* ordered GaTe₀.₅Se₀.₅ (space group P3m1, no. 156), Zn_Ga (site 7 of 8), 12.5% Zn: PBE+D3(BJ) lattice parameter a 3.923 Å, c 32.04 Å, mean distance between the dopant and its 4 nearest neighbours 2.548 Å, volumetric strain based on volume per atom -1.904 %
* SnPtTeSSe2, neutral Te vacancy in a sheet, 36-atom cell, from the pure elements: PET-OMat-S (machine-learned potential) defect formation energy 1.62 eV
* ordered Ga₀.₅Al₀.₅As (space group P1, no. 1), V_Al× (site 3 of 3), 24-atom cell: HSE06 (remark: doubtful: the moment doesn't fit the electron count, so bands are partly filled on this k-mesh) calculated width of the largest electronic gap close to E_F 0.743 eV, calculated HOMO-LUMO gap 0.000 eV, total magnetic moment per cell 0.500 μB, highest spin moment of any atom 0.147 μB
* Ga2Al3Sb5 (space group C2), (100) surface, 14.5 Å film: PBE IP 4.51 eV
* HfSSe (space group P3m1, no. 156): PET-MAD-S 1.6+D3(BJ) (machine-learned potential) volume 23.7 Å^3/atom
* intermetallic Zr₂Al (space group I4/mcm, no. 140), Nᵢ×, 24-atom cell, Al-rich: r2SCAN+SOC (remark: doubtful: it includes the strain energy of another functional's geometry) defect formation energy -3.10 eV
* NbSe₂ (niobium selenide) (space group P6₃/mmc, no. 194), two-dimensional (2D) nanosheet, 1 layer: LDA work function φ 5.78 eV; vs experiment: NbSe2 (P63/mmc): work function = 5.9 eV
* WTe2, Mo substituting for W in a sheet, 1 in 12: PBEsol (remark: doubtful) substitution energy E_sub -0.61 eV
* MgC₂ (magnesium carbide) (space group I4/mmm, no. 139), (001)-oriented surface, 14.1 Å film: PBEsol E_vac − E_CBM 4.51 eV
* HfSnO₄ (hafnium tin oxide) (space group Cmmm, no. 65): PBE calculated E_g 2.18 eV
* intermetallic AuCuSn₂(112̄0) slab (space group P312, no. 149), 3.7 Å film: r2SCAN N(E) within ~0.2 eV of E_F 0.412 states/eV per atom
* RuNiAl2 (space group P4/mmm): PET-OMat-S (machine-learned potential) G_VRH 96.65 GPa, Hill-averaged Young's modulus 243.8 GPa, elastic modulus C11 265.6 GPa, elastic modulus C12 124.4 GPa, elastic modulus C13 114.4 GPa, elastic modulus C33 296.9 GPa
* KFe2As2 (space group I4/mmm), (101) surface, 7.1 Å film: PBEsol N(E) within ~0.2 eV of E_F 0.787 states/eV per atom, spin polarisation near the Fermi level -54.97 %, highest spin moment of any atom 2.061 μB
* ordered As₂Se₁.₅S₁.₅, two-dimensional (2D) nanosheet: PBE enthalpy of formation -0.12 eV per atom
* CuAu-ordered GaAs₀.₅P₀.₅: PET-OMAD-S (machine-learned potential) bulk modulus B 71 GPa
* Li₄Zn₄As₃P (space group P4̄3m, no. 215): PBE calculated E_g 0.75 eV
* löllingite (FeAs₂), Fe_As×, 24-atom cell: PBE total magnetic moment per cell 3 μB, highest spin moment of any atom 2.654 μB
* intermetallic NaTl(110) slab (space group Pm3̄m, no. 221), 10.9 Å film: PBE surface energy per unit area 0.27 J/m^2
* LuScSi₂O₇ (space group C2, no. 5): PBE lattice parameter a 6.685 Å, lattice parameter b 8.732 Å, c 4.740 Å
* Li₂BaCaH₆ (lithium barium calcium hydride) (space group Fm3̄m, no. 225): r2SCAN enthalpy of formation -0.58 eV per atom
* willemite-II Si3N4 (space group I-43d): PBEsol calculated width of the largest electronic gap close to E_F 3.898 eV, calculated HOMO-LUMO gap 3.898 eV; vs experiment: Si3N4 (amorphous): band gap = 5.0 eV (stoichiometric)
* tetragonal SrTiO₃(100) slab, 11.0 Å film: SevenNet-l3i5 (machine-learned potential) surface energy per unit area 0.90 J/m^2
* Rb (space group Im-3m): r2SCAN lattice parameter a 5.745 Å; vs experiment: a = 5.62 Å (bcc, equilibrium value at absolute zero)
* Bi₆Te₆SeS₂, two-dimensional (2D) nanosheet: HSE06 calculated E_g 1.51 eV
* monoclinic HfO₂(001) slab, 7.8 Å film: HSE06@PBE IP 8.44 eV
* MgO (magnesium oxide), (110)-oriented surface, 10.5 Å film: r2SCAN IP 4.85 eV; vs experiment: MgO (Fm-3m): ionisation energy = 6.7 eV (MIES)
* ordered ZnS₀.₅Te₀.₅(112̄0) slab (space group R3m, no. 160), 8.1 Å film: HSE06@PBE calculated minimum direct band gap 2.750 eV
* Mg₂Si (magnesium silicide) (space group Fm3̄m, no. 225): MACE-MPA-0 (machine-learned potential) enthalpy of formation -0.11 eV per atom; vs experiment: formation enthalpy = -63.59 kJ/mol (cubic)
* InGaPSb (space group P3m1), (11-20) surface, 8.4 Å film: PBE E_vac − E_CBM 3.81 eV
* In2TeSe (space group R3m), sheet, 1 layer: r2SCAN+D3(BJ) (remark: doubtful: it includes the strain energy of another functional's geometry) enthalpy of formation -0.48 eV per atom
* Mn3Ge (space group P63/mmc), (0001) surface, 8.3 Å film: PET-OMat-S (machine-learned potential) surface energy per unit area 1.57 J/m^2
* Zn2Ge2AsP3 (space group C2): r2SCAN enthalpy of formation -0.27 eV per atom